DFT results

[PBE+D3(BJ)] rhombohedral NiPtTe2 (#160): average volume per atom = 20.6 Å³ per atom
[PET-OMat-S (machine-learned potential)] K2PtSeS (Pmmm), -2.4% biaxial strain in the (001) plane: average volume per atom = 25.6 Å³ per atom
[MACE-MPA-0 (machine-learned potential)] orthorhombic Ga2In2N3As (#25): average volume per atom = 16.3 Å³ per atom
[DFT-PBE] tetragonal PbCdPt (#111): average volume per atom = 24.3 Å³ per atom
[DFT-PBEsol] orthorhombic NiPdSi2 (#25), -1.5% uniaxial strain along [001]: average volume per atom = 12.6 Å³ per atom
[DFT-PBEsol] tetragonal PbSnBa2O6 (#123): average volume per atom = 15.0 Å³ per atom
[PET-MAD-S 1.6 (machine-learned potential)] δ3-molybdenum mononitride, +0.75% uniaxial strain along [0001]: average volume per atom = 10.1 Å³ per atom [expt.: unstrained MoN (P63mc): volume 10.01 Å³/atom (diffraction)]
[DFT (LDA)] normal spinel magnesium aluminate: average volume per atom = 9.3 Å³ per atom [expt.: volume 9.87 Å³/atom (diffraction)]
[PET-MAD-S 1.6 (machine-learned potential)] tetragonal BiLi2SbO6 (#83), at 9 GPa: average volume per atom = 11.3 Å³ per atom
[DFT (LDA)] cubic Ti2SrPbO6 (#225): average volume per atom = 11.6 Å³ per atom
[PET-OMat-S (machine-learned potential)] tetragonal ScNaN2I2 (#127): average volume per atom = 29.9 Å³ per atom
[DFT (LDA)] hexagonal La2O2S (P-3m1): average volume per atom = 19.0 Å³ per atom [expt.: volume 19.70 Å³/atom (diffraction)]
[PBE+D3(BJ)] In3Ga5Te3Se5 (P3m1), -0.8% biaxial strain in the (11-20) plane: average volume per atom = 27.9 Å³ per atom
[DFT-PBE] trigonal ordered Sn0.0625Ge0.5625Si0.375 (#156), +0.5% uniaxial strain along [0001]: average volume per atom = 23.2 Å³ per atom
[Tersoff (force field)] monoclinic ordered Ge0.25Si0.75 (#5), -4.5% biaxial strain in the (001) plane: average volume per atom = 20.7 Å³ per atom
[vdW-DF-cx] In4PAs3 (Pmm2), -1.2% biaxial strain in the (001) plane: average volume per atom = 28.1 Å³ per atom
[DFT-PBE] trigonal CeOTe (#156): average volume per atom = 25.4 Å³ per atom
[DFT (r2SCAN)] orthorhombic ordered Hf0.5Zr0.5NbO4 (#38), +1% biaxial strain in the (001) plane: average volume per atom = 11.0 Å³ per atom
[DFT-PBEsol] rhombohedral SbTlSe2 (#166): average volume per atom = 27.5 Å³ per atom [expt.: SbTlSe2 (Cmmm): volume 28.21 Å³/atom (diffraction)]
[DFT-PBE] monoclinic SnZr2HfS8 (#12), -1.5% biaxial strain in the (001) plane: average volume per atom = 23.5 Å³ per atom
[r2SCAN+rVV10] rhombohedral FeTiCl6 (#146): average volume per atom = 22.8 Å³ per atom
[MACE-MPA-0 (machine-learned potential)] ZnMnTe2 (Cm): average volume per atom = 31.4 Å³ per atom
[DFT-PBEsol] orthorhombic titanium orthosilicate (TiSiO4) (#65): average volume per atom = 9.1 Å³ per atom
[DFT-PBEsol] AuYTe2 (P3m1): average volume per atom = 31.2 Å³ per atom
[DFT (LDA)] tetragonal MgKSb (#129): average volume per atom = 29.6 Å³ per atom [expt.: volume 31.65 Å³/atom (diffraction)]
[DFT-PBEsol] hexagonal PdCo (#187): average volume per atom = 12.8 Å³ per atom
[DFT-PBEsol] L11 PtCu (R-3m), at 12 GPa: average volume per atom = 12.8 Å³ per atom
[MACE-MPA-0 (machine-learned potential)] monoclinic MoNb2ZrN4 (#8): average volume per atom = 11.1 Å³ per atom
[DFT-PBEsol] MgSnCTe (R3m): average volume per atom = 24.1 Å³ per atom
[DFT-PBE] rhombohedral Ti2NiFeO6 (#146), -1% biaxial strain in the (0001) plane: average volume per atom = 10.3 Å³ per atom
[DFT-PBEsol] WC-type molybdenum phosphide, -0.8% uniaxial strain along [0001]: average volume per atom = 14.3 Å³ per atom [expt.: unstrained MoP (P-6m2): volume 14.35 Å³/atom (diffraction)]
[PET-OMat-S (machine-learned potential)] tetragonal Ga2NAs (#115): average volume per atom = 17.0 Å³ per atom